According to r2SCAN0, Mg4S2SeTe (space group R3m, No. 160) has a computed band-gap energy of 3.24 eV.
At the PBEsol level, NaRuF6 (space group R-3, No. 148) (+0.5% biaxial strain in the (0001) plane) (remark: doubtful: it relaxed to a cell whose proportions differ from the given one's by over 8%) shows a computed band-gap energy of 1.22 eV.
At the TASK level, CdZn5SSe5 (space group Cm, No. 8) (+2.4% shear strain between [001] and [010]) shows a computed band-gap energy of 2.84 eV.
At the LDA level, 2H-WS2 (space group P63/mmc) (+2% uniaxial strain along [1-100]) shows a computed band-gap energy of 0.90 eV. In the lab, unstrained WS2 (P63/mmc) shows a band gap of 1.49 eV (scanning tunnelling spectroscopy).
According to PBEsol, Cd2MnS3 (space group P6_3mc, No. 186) (on the lattice of Cd2ZnS3) has a computed band-gap energy of 0.28 eV.
At the HSE06 level, MgZn3S2Te2 (space group C2, No. 5) (-0.8% uniaxial strain along [100]) shows a computed band-gap energy of 2.60 eV.
According to PBEsol+SOC, Nb2VAu9 (space group P-3m1) has a computed band-gap energy of 0.00 eV.
At the WC level, Li2CdPbO4 (space group I-42m, No. 121) shows a computed band-gap energy of 0.85 eV.
According to DD-RSH-CAM+SOC, Ag2Se3Mo3O16 (space group C2, No. 5) has a computed band-gap energy of 4.93 eV.
According to HSE12s, ZnO (space group F-43m, No. 216) (+1.5% uniaxial strain along [001]) has a computed band-gap energy of 2.79 eV. Measurements on unstrained ZnO (zinc blende, F-43m) find a band gap of 3.27 eV.
At the DD-RSH-CAM level, antiferrodistortive SrTiO3 shows a computed band-gap energy of 4.44 eV. Experiment gives it a band gap of 3.26 eV (perovskite, single crystal, 3 K, optical absorption).
At the HSE06 level, In2Al2P3Sb (space group Cm, No. 8) shows a computed band-gap energy of 1.44 eV.
According to HSE06, HfSiCSn (space group P3m1, No. 156) (on the lattice of GeSiCSn) has a computed band-gap energy of 0.00 eV.
At the HSE06 level, Ag3IrAu2 (space group P4/mmm, No. 123) shows a computed band-gap energy of 0.00 eV.
At the WC level, V2Co3Ni (space group Cmmm, No. 65) (at 10 GPa) shows a computed band-gap energy of 0.00 eV.
At the HSE06 level, LiOsF6 (space group R-3, No. 148) shows a computed band-gap energy of 3.55 eV.
At the r2SCAN level, PdSi (space group Cmcm) shows a computed band-gap energy of 0.00 eV. As measured, PdSi (B31, Pnma) has a band gap of 0 eV (a metal, no gap).
At the r2SCAN-L level, AlFeB2O6 (space group R-3) (remark: not the ground state) shows a computed band-gap energy of 1.10 eV.
According to r2SCAN, NbGa (space group Cmcm, No. 63) (-1.5% biaxial strain in the (010) plane) has a computed band-gap energy of 0.00 eV.
According to AM05, SnSe2 (space group I-42d) has a computed band-gap energy of 1.38 eV. In the lab, SnSe2 (P-3m1) shows a band gap of 1.03 eV (n-type).
According to TPSSh, ordered CdCl1.5Br0.5 (space group Pmm2, No. 25) has a computed band-gap energy of 3.56 eV.
According to M06-HF, Pb4Cd2S3Se3 (space group C2/m, No. 12) (+0.75% uniaxial strain along [010]) has a computed band-gap energy of 5.61 eV.
At the r2SCAN+rVV10 level, Ga3BiSe4Te2 (space group Cm, No. 8) (on the lattice of BiSb3Se4Te2) shows a computed band-gap energy of 0.28 eV.
According to RS-DDH, ordered Sc0.5Al0.5N (space group P3m1, No. 156) has a computed band-gap energy of 4.54 eV.